formula	symmetry	theory	result	observed
bixbyite Gd2O3	-	GGA-PBEsol	Gd spin moment 6.78 μB	-
GdRh2	Fd-3m	r²SCAN	Gd spin moment 7.12 μB	-
cubic Laves phase GdIr2	-	r2SCANh	Gd spin moment 7.16 μB	-
orthorhombic AlGdO3	-	optB86b-vdW	Gd spin moment 6.80 μB	ordered moment 6.1 μB (for Gd, below 0.83 of the Néel temperature, neutron diffraction)
tetragonal C2Gd	I4/mmm	r2SCANh	Gd spin moment 6.97 μB	-
hexagonal Gd5Si3	P63/mcm	GGA-PBEsol	Gd spin moment 7.14 μB	-
orthorhombic GdO3Sc	Pnma	r2SCAN+D3	Gd spin moment 6.85 μB	-
huntite-type B4Fe3GdO12	-	DFT-LDA	Gd spin moment 6.78 μB; Fe spin moment 3.63 μB	-
orthorhombic GdNi	Cmcm	BEEF-vdW	Gd spin moment 6.98 μB; Ni spin moment 0.04 μB	ordered moment 0.11 μB (orthorhombic CrB type, for Ni, 25 K, Ni L2)
orthorhombic GdSi	Pnma	HSE	Gd spin moment 7.19 μB	-
monoclinic B3Ca4GdO10	Cm	optB86b-vdW	Gd spin moment 6.78 μB	-
monoclinic B3Cd4GdO10	Cm	vdW-DF-cx	Gd spin moment 6.78 μB	-
monoclinic GdH2NO5	P21	r2SCAN+D3	Gd spin moment 6.89 μB	-
cubic GdN	Fm-3m	B3LYP	Gd spin moment 6.93 μB	GdN (Fm-3m): ordered moment 7 μB (film, 79.4 nm, for Gd, SQUID saturation magnetisation)
GdPd	Cmcm	r²SCAN	Gd spin moment 7.13 μB	-
GdPd3	Pm-3m	GGA-PBE	Gd spin moment 6.94 μB	-
cubic Laves phase Al2Gd	-	HSE06+D3	Gd spin moment 7.25 μB	-
orthorhombic GdS3Sc	Pnma	rev-vdW-DF2	Gd spin moment 6.89 μB	-
orthorhombic FeGdO3	-	HSE06+D3	Gd spin moment 6.86 μB; Fe spin moment 3.96 μB	-
C15 GdPt2	-	BEEF-vdW	Gd spin moment 6.93 μB	-
monoclinic F6GdK3	P21/c	vdW-DF-cx	Gd spin moment 6.78 μB	-
orthorhombic Ba2GdInTe5	Cmc21	optB88-vdW	Gd spin moment 6.89 μB	-
orthorhombic CsGdHgSe3	Cmcm	optB86b-vdW	Gd spin moment 6.88 μB	-
hexagonal Laves phase GdRu2	-	revPBE+D3	Gd spin moment 6.98 μB; Ru spin moment 0.15 μB	-
C15 Fe2Gd	-	optB86b-vdW	Gd spin moment 6.73 μB; Fe spin moment 1.89 μB	-
tetragonal CuGd2O4	I4/mmm	B3LYP	Gd spin moment 6.86 μB; Cu spin moment 0.61 μB	-
tetragonal GdO4V	I41/amd	B3LYP	Gd spin moment 6.89 μB	-
CsGdCdSe3	Cmcm	RPBE	Gd spin moment 6.89 μB	-
GdAs	Fm-3m	r2SCAN+D3	Gd spin moment 7.03 μB	-
orthorhombic Ba2GdInSe5	Cmc21	r2SCANh	Gd spin moment 7.01 μB	-
orthorhombic Ba3Gd2P4S16	Pbcn	HSE	Gd spin moment 7.00 μB	-
GGG (Ga5Gd3O12)	-	r2SCAN+rVV10	Gd spin moment 6.88 μB	-